Calculated properties

SevenNet-0 (machine-learned potential) gives cubic KF (Fm-3m, No. 225) a polycrystalline longitudinal elastic wave velocity vl of 4.214 km s⁻¹, a polycrystalline transverse sound velocity of 2.338 km s⁻¹ and a Debye temperature ΘD from the average sound velocity of 286.1 K. In experiments on it, the longitudinal speed of sound is 4.63 km/s (rock salt, polycrystal), the transverse speed of sound is 2.587 km/s (298 K) and the Debye temperature is 336 K (cubic).

PET-OMAD-S (machine-learned potential) gives rhombohedral ordered YSc0.5Al0.5N2 (R-3m, No. 166) a lowest ω_opt(Γ) (< 0 if imaginary) of 102.1 1/cm.

GGA-PBE gives orthorhombic FeNiB2 (Amm2, No. 38) a V/N of 8.0 A^3/atom.

GGA-PBE predicts that orthorhombic Fe5CoB6 (Amm2, No. 38) (ε_biax = +1.2% in the (100) plane) has a V/N of 8.1 A^3/atom.

GGA-PBEsol gives hexagonal KSrCO3F (P-6m2, No. 187) (uniaxial [0001] strain of +4.5%) an average lateral strain of -0.599 %.

vdW-DF-C09 predicts that cubic Sn5C3 (P-43m, No. 215) has a density of electronic states g(E) within roughly 0.2 eV on either side of the Fermi level of 0.237 states/eV per atom.

GFN1-xTB (tight binding) gives zinc-blende AlP (F-43m) (+3% biaxial strain in the (111) plane) a V/N of 22.5 A^3/atom.

GGA-PBEsol gives cubic CrGa4 (Im-3m, No. 229) a computed VBM–CBM gap of 0.00 eV.

PET-MAD-S 1.6 (machine-learned potential) predicts that trigonal B2AlP2As (P3m1, No. 156) has a lowest ω_opt(Γ) (< 0 if imaginary) of 111.0 1/cm.

GGA-PBEsol predicts that wurtzite CdO (remark: without LO-TO splitting) has a highest Γ-point phonon frequency of 436 1/cm. In the lab, CdO (rocksalt, Fm-3m) shows a highest zone-centre phonon of 262 cm⁻¹ (infrared measurements).

GGA-PBE predicts that MnTiPSb (P3m1) (at 2 GPa) has a net magnetization of 0.69 μ_B/atom.

GGA-PBE gives monoclinic MoMnN (P2/c, No. 13) a density ρ of 8.276 g/cm^3, a mean nearest-neighbour (NN) spacing of 2.017 angstrom, a cell parameter a of 4.938 angstrom, a cell parameter along the b axis of 5.712 angstrom, a c-axis length of 4.900 angstrom and a β angle of the conventional unit cell of 106.8 °.

GGA-PBEsol predicts that orthorhombic Hf4NbN5 (Immm, No. 71) has a density of electronic states g(E) within roughly 0.2 eV on either side of the Fermi level of 0.345 states/eV per atom.

GGA-PBEsol predicts that trigonal Li3Ag3PAs (P3m1, No. 156) (uniaxial [0001] strain of +1%) has a V/N of 16.4 A^3/atom.

PBE+D3(BJ) predicts that monoclinic SnGeSiN4 (Cm, No. 8) has a hole effective mass (harmonic mean over directions) of 0.685 m_e.

GGA-PBE predicts that hexagonal VSiC2 (P63mc, No. 186) has a V/N of 11.1 A^3/atom.

GGA-PBEsol gives trigonal WNbAl10 (P312, No. 149) (uniaxial [0001] strain of -1%) (remark: doubtful) a density of electronic states g(E) within roughly 0.4 eV on either side of the Fermi level of 0.296 states/eV per atom.

GGA-PBE predicts that orthorhombic PdSn4 (Ccce, No. 68) (ε_biax = -0.75% in the (100) plane) (remark: doubtful) has a density of electronic states g(E) within roughly 0.2 eV on either side of the Fermi level of 0.339 states/eV per atom.

GFN1-xTB (tight binding) gives monoclinic HfCSi4N8 (Pm, No. 6) a hole effective mass (harmonic mean over directions) of 2.220 m_e.

DFT-LDA predicts that orthorhombic In2TeO (Ama2, No. 40) (remark: doubtful: the gap is so narrow that the bands may be inverted) has a hole effective mass (harmonic mean over directions) of 0.153 m_e.

optB88-vdW gives NiAs-type CrTe a net magnetization of 1.96 μ_B/atom. Experiment gives it a saturation moment per atom of 1.2 μB (extrapolated to 0 K).

r2SCAN meta-GGA gives layered LiNbO2 a conduction-band effective mass of 1.67 m_e.

GGA-PBEsol gives wurtzite ZnSe a cell parameter a of 3.980 angstrom, a c-axis length of 6.539 angstrom, a density ρ of 5.345 g/cm^3, a mean nearest-neighbour (NN) spacing of 2.441 angstrom, a minimum distance from Zn to its nearest neighbors of 2.441 angstrom and a first-shell Zn bond distance (max.) of 2.446 angstrom. In the lab, it shows a = 4.01, c = 6.54 Å (wurtzite) and a density of 5.26 g/cm³ (wurtzite, 300 K).

vdW-DF predicts that trigonal Au4Co2Pd3Sb3 (P3m1, No. 156) has a computed VBM–CBM gap of 0.00 eV.